First-principles data

TaWMo<sub>2</sub>C<sub>4</sub> (space group P3m1, No. 156) by hybrid DFT (HSE06) -> density of electronic states g(E) within roughly 0.2 eV on either side of the Fermi level 0.255 states/eV per atom
GaAlPSb (space group Pmm2, No. 25) by DFT (r2SCAN) -> ΔH<sub>f</sub> -0.4 eV atom⁻¹
Y<sub>2</sub>SiGeO<sub>7</sub> (space group P2<sub>1</sub>/m, No. 11) by DFT (PBEsol) -> mean atomic volume 13 A^3/atom
Cs<sub>4</sub>PdPtH<sub>4</sub> (space group Cmmm, No. 65) by hybrid DFT (HSE06) -> calculated bandgap energy 1.9 eV
AlVO4 (space group F-43m), +1% biaxial strain in the (001) plane by CHGNet 0.3.0 (machine-learned potential) -> energy relative to the unstrained structure 0.618 meV/atom, direction-averaged in-plane stress σ<sub>ip</sub> (positive for tension) 0.479 GPa
strontium carbonate (SrCO<sub>3</sub>) (space group R3m, No. 160) by DFT (r2SCAN) -> mean atomic volume 13 A^3/atom [experiment: SrCO3 (Pnma): volume 12.84 Å³/atom (diffraction)]
stolzite (lead(II) tungstate) by hybrid DFT (HSE06) (remark: without LO-TO splitting) -> ω<sub>max</sub>(Γ) 943 1/cm [experiment: highest zone-centre phonon 905 cm⁻¹ (scheelite, Ag W-O stretch, Raman)]
Ga<sub>2</sub>Al<sub>2</sub>As<sub>3</sub>Sb (space group Cmm2, No. 35), uniaxial strain ∥ [010]: +1% by DFT (r2SCAN) -> lowest ω<sub>opt</sub>(Γ) (< 0 if imaginary) 73.57 1/cm